Simulation summary

* intermetallic Mg$_{5}$InGa in P4/mmm, no. 123: DFT-PBEsol (remark: without LO-TO splitting) top zone-centre optical mode 260 cm-1
* Ti$_{2}$Pt$_{2}$GeC in R3m, no. 160: DFT (LDA) (remark: without LO-TO splitting) top zone-centre optical mode 356 cm-1
* Ag$_{3}$TaS$_{3}$Te in R3m, no. 160: BEEF-vdW (remark: without LO-TO splitting) top zone-centre optical mode 385 cm-1
* C49 titanium disilicide: DFT-r2SCAN (remark: without LO-TO splitting) top zone-centre optical mode 474 cm-1
* ordered PdGe$_{0.2}$Si$_{0.8}$ in P4/mmm, no. 123: PET-MAD-S 1.6 (machine-learned potential) (remark: without LO-TO splitting) top zone-centre optical mode 305 cm-1
* carbon ditelluride in Pa$\bar{3}$, no. 205: r2SCAN+D3(BJ) (remark: without LO-TO splitting) top zone-centre optical mode 1116 cm-1
* ordered Cd$_{0.625}$Hg$_{0.375}$S in P3m1, no. 156: Stillinger-Weber (force field) (remark: without LO-TO splitting) top zone-centre optical mode 378 cm-1
* NaGaBr$_{3}$ (sodium gallium bromide) in C2/m, no. 12: DFT-PBEsol (remark: without LO-TO splitting) top zone-centre optical mode 307 cm-1
* Sn$_{2}$Ge$_{7}$Si$_{3}$ in P3m1, no. 156: PET-OMat-S (machine-learned potential) (remark: without LO-TO splitting) top zone-centre optical mode 428 cm-1
* CuSbS in Pnma, no. 62: PET-OMAD-S (machine-learned potential) (remark: without LO-TO splitting) top zone-centre optical mode 321 cm-1
* Cu$_{2}$ZnSiSSe$_{3}$ in Cm, no. 8, (001) plane strained biaxially by -0.8%: PBE0 (remark: without LO-TO splitting) top zone-centre optical mode 479 cm-1
* stannite-type CZTS: SevenNet-0 (machine-learned potential) (remark: without LO-TO splitting) top zone-centre optical mode 296 cm-1 [expt.: Cu2ZnSnS4 (I-4): highest zone-centre phonon 352 cm⁻¹ (single crystal, polarised Raman scattering)]
* intermetallic WRu$_{5}$Al$_{4}$ in P4/mmm, no. 123: DFT-r2SCAN (remark: without LO-TO splitting) top zone-centre optical mode 343 cm-1
* Nd3BaN in Pm-3m: PET-OMat-S (machine-learned potential) (remark: without LO-TO splitting) top zone-centre optical mode 192 cm-1
* Li$_{2}$HgSiS$_{2}$Se$_{2}$ in C2, no. 5: DFT-HSE06 (remark: without LO-TO splitting) top zone-centre optical mode 524 cm-1
* Lu2RuNi3 in R-3m: DFT-PBEsol (remark: without LO-TO splitting) top zone-centre optical mode 296 cm-1
* TiAl3-type VPt$_{3}$, (100) plane strained biaxially by +2%: DFT-HSE06 (remark: without LO-TO splitting) top zone-centre optical mode 206 cm-1
* SrCuO$_{6}$I in P312, no. 149, +1.5% [1$\bar{1}$00] uniaxial strain, lateral dimensions fixed: HISS (remark: without LO-TO splitting) top zone-centre optical mode 771 cm-1
* GaAl$_{4}$N$_{2}$As$_{3}$ in R3m, no. 160, (0001) plane strained biaxially by -0.75%: DFT-PBEsol (remark: without LO-TO splitting) top zone-centre optical mode 676 cm-1
* ordered Sn$_{1.5}$Si$_{1.5}$Pb in P3m1, no. 156, (10$\bar{1}$0) biaxial strain, ε$_{∥}$ = +1%, ε$_{⊥}$ = 0: DFT-PBEsol (remark: without LO-TO splitting) top zone-centre optical mode 307 cm-1
* In$_{3}$GaAl$_{2}$N$_{6}$ (indium gallium aluminum nitride) in P3m1, no. 156, (0001) plane strained biaxially by -1.2%: PET-OMAD-S (machine-learned potential) (remark: without LO-TO splitting) top zone-centre optical mode 774 cm-1
* AlGeTe$_{3}$ in P$\bar{3}$1m, no. 162: rVV10 (remark: without LO-TO splitting) top zone-centre optical mode 266 cm-1
* zircon-type ZrSiO$_{4}$, (110) plane strained biaxially by +3%: DFT-r2SCAN (remark: without LO-TO splitting) top zone-centre optical mode 966 cm-1 [expt.: unstrained ZrSiO4 (zircon, tetragonal, I41/amd): highest zone-centre phonon 1008 cm⁻¹ (Raman spectroscopy)]
* ordered Sn$_{2.5}$Ge$_{1.5}$C in R3m, no. 160, under 4 GPa pressure: DFT-r2SCAN (remark: without LO-TO splitting) top zone-centre optical mode 573 cm-1